When InGaB2N4 (I-42m) (-0.8% uniaxial strain along [001]) is calculated with r²SCAN, the computed minimum direct energy gap is 2.424 eV.

When chalcopyrite-type zinc germanium phosphide (strained +3.38% in shear between [100] and [001]) is calculated with HSE06, the computed minimum direct energy gap is 1.953 eV. In experiments on unstrained ZnGeP2 (chalcopyrite, I-42d), the smallest direct gap is 2.37 eV (300 K, A transition, pseudodirect material).

When GaAl2P3 (Imm2) is calculated with PBEsol+D3(BJ), the computed minimum direct energy gap is 1.782 eV.

When Rb3CdH5 (I4/mcm) is calculated with HSE06, the computed minimum direct energy gap is 4.242 eV.

We ran r²SCAN on AlAs4Ga2In (Pmm2) (-0.8% isotropic strain within the (001) plane) and found that its computed minimum direct energy gap is 0.977 eV.

We ran HSE06 on BGa3NP3 (Cm) and found that its computed minimum direct energy gap is 0.289 eV.

When RbK2InCl4 (P2/m) (-0.75% biaxial strain in the (001) plane) is calculated with HISS, the computed minimum direct energy gap is 4.682 eV.

When CuSc4AlTe8 (P-42m) is calculated with HSE06, the computed minimum direct energy gap is 1.872 eV.

We ran LDA on H2O2SSeY2 (Pm) (constrained to the In2H2O2SeS lattice) and found that its computed minimum direct energy gap is 2.237 eV.

When K2Mg2SnTe4 (C2/m) (constrained to the Tl2SnMg2Te4 lattice) is calculated with Hartree-Fock, the computed minimum direct energy gap is 6.295 eV.

When AlGaN2 (P4/nmm) (under 2 GPa pressure) is calculated with DD-RSH-CAM, the computed minimum direct energy gap is 4.263 eV.

When chalcopyrite copper aluminum diselenide (-2% isotropic strain within the (100) plane) is calculated with SCAN+rVV10, the computed minimum direct energy gap is 1.490 eV. Experimentally, unstrained CuAlSe2 (chalcopyrite, I-42d) has a band gap of 2.7 eV (298 K).

We ran mBEEF on tetragonal lanthanum vanadate (under 4.5 GPa pressure) and found that its computed minimum direct energy gap is 3.549 eV.

We ran HSE06 on wurtzite cadmium sulfide (P6_3mc) and found that its computed minimum direct energy gap is 2.216 eV. Experimentally, it has a band gap of 2.42 eV.

When CdHgS3SeZn2 (Pm) (+1.2% isotropic strain within the (001) plane) is calculated with optB88-vdW, the computed minimum direct energy gap is 0.457 eV.

When HfPtS3Te (P3m1) is calculated with r²SCAN, the computed minimum direct energy gap is 1.103 eV.

We ran r²SCAN on AlF6Rh (R-3) (+3% strain along the [1-100] axis, no transverse cell relaxation) and found that its computed minimum direct energy gap is 2.369 eV.

We ran HSE06 on zinc orthotitanate (Zn2TiO4) (Imma) and found that its computed minimum direct energy gap is 3.531 eV. Measurements on Zn2TiO4 (cubic inverse spinel, Fd-3m) find an optical gap of 3.44 eV (direct Tauc plot, phase assigned within multiphase powder, diffuse reflectance Tauc plot).

We ran HSE06 on 2H-silicon carbide (P6_3mc) (strained +2.25% in shear between [11-20] and [1-100]) and found that its computed minimum direct energy gap is 4.970 eV. In the lab, unstrained SiC (3C, F-43m) shows a smallest direct gap of 6.0 eV (298 K).

When Al4PSb3 (P-4m2) (constrained to the Ga4PSb3 lattice) is calculated with MN15-L, the computed minimum direct energy gap is 1.141 eV.

We ran HSEsol on Cu3P (Pm-3m) and found that its computed minimum direct energy gap is 1.237 eV.

When Au2MgSSe3Si (Cm) is calculated with HSE06, the computed minimum direct energy gap is 1.465 eV.

When NaO4TaTl2 (Cm) is calculated with HSE06, the computed minimum direct energy gap is 4.047 eV.

We ran M06-SX on B2PSb (R3m) (uniaxially strained by +2% along [11-20]) and found that its computed minimum direct energy gap is 1.540 eV.